Simulation summary

Within DFT (LDA), MoRuSe2Te2 (space group P2/m) (at a pressure of 4 GPa) is found to have a density of states within about 0.2 eV of the Fermi level of 0.436 states/eV per atom.
Tl2SnCl6 (space group Fm-3m) ((001)-plane biaxial strain: -3.6%) was studied in DFT (LDA), where its volume equals 23.3 Å³/atom. When unstrained Tl2SnCl6 (Fm-3m) is measured, the volume is 27.53 Å³/atom (diffraction).
Within DFT (LDA), In3Au (space group Fm-3m) (on the lattice of In3Ga) is found to have a density of states within about 0.2 eV of the Fermi level of 0.402 states/eV per atom.
SrIBr (space group P4/nmm) was studied in DFT-PBE, where its formation energy equals -1.99 eV/atom.
CdFeCoO4 (space group Imma) was studied in DFT (r2SCAN), where its magnetic moment equals 0.00 μB/atom.
Within DFT-PBE, SiGe (space group Pmc21) is found to have a volume of 22.1 Å³/atom.
Al5P3As2 (space group R3m) was studied in PET-OMat-S (machine-learned potential), where its shear modulus (Hill average) equals 43.60 GPa, its Young's modulus (Hill average) equals 109.7 GPa, its elastic constant C11 equals 141.5 GPa, its elastic constant C12 equals 46.48 GPa, its elastic constant C13 equals 37.82 GPa and its elastic constant C33 equals 151.1 GPa.
Within rev-vdW-DF2, Ge2Ga2S5 (space group P-3m1) is found to have a volume of 19.3 Å³/atom.
Within DFT-PBEsol, Sc2GaAlO6 (space group P-6m2) (+1.6% uniaxial deformation along [0001]) is found to have an electron effective mass of 0.54 m_e.
Within DFT-PBEsol, NbV2Si6 (space group C222) is found to have a longest distance from V to its first shell of neighbours of 2.722 Å.
Within DFT (r2SCAN), ZrNiSi2 (space group Pmc21) (+1.5% biaxial strain in the (100) plane) is found to have a calculated band gap of 0.00 eV.
Within DFT-PBE, Hf2Ti2CN (space group Pm) is found to have a formation energy of -0.95 eV/atom.
Nd5Co21B4 (space group P6/mmm) was studied in DFT-PBE (remark: 4f levels left out), where its calculated gap between filled and empty bands at the mesh's k-points, which can be wider than the band gap (0 if under 0.1 eV) equals 0.00 eV.
SnZn2O3 (space group Cmc21) was studied in DFT-PBE, where its volume equals 14.2 Å³/atom.
PbSnS2 (space group R-3m) was studied in DFT-PBEsol, where its volume equals 24.7 Å³/atom.
HfNbVIrO8 (space group Pmmm) was studied in PET-OMat-S (machine-learned potential) (remark: without LO-TO splitting), where its highest zone-center phonon equals 762 cm-1.
PbSiCSn (space group Cm) was studied in AM05, where its density of states within about 0.4 eV of the Fermi level equals 0.329 states/eV per atom.
Within DFT-PBE, Ca3PI3 (space group Pm-3m) is found to have an electron effective mass of 0.38 m_e.
Ti2RuNiSi2 (space group P21/m) was studied in DFT-PBE, where its bulk modulus equals 181 GPa.
AlF3 (space group Pm-3m) (+0.75% biaxial strain in the (111) plane) was studied in HSE06@PBE, where its calculated smallest direct gap equals 10.68 eV. Experimentally, unstrained AlF3 (R-3c) has a band gap of 11.0 eV (approximate value).
NbWO4 (space group Cmmm) was studied in DFT-PBE, where its longest distance from Nb to its first shell of neighbours equals 2.085 Å.
Within PBE+D3(BJ), MgZnCl4 (space group P2/m) (on the lattice of CdZnCl4) is found to have a static dielectric constant of 7.9.
Within WC, B8 AlP is found to have a density of states at the Fermi level of 0.172 states/eV per atom, a mean Fermi velocity of 5.792 10⁵ m/s and an energy relative to the wurtzite structure of 183.6 meV/atom.
InGaAl2SbAs3 (space group Pm) (at a pressure of 2 GPa) was studied in DFT-PBEsol, where its lattice constant a equals 7.159 Å, its lattice constant b equals 4.114 Å, its lattice constant c equals 7.158 Å, its density equals 4.884 g/cm³, its mean distance to the nearest neighbour equals 2.499 Å and its shortest distance from Al to its first shell of neighbours equals 2.466 Å.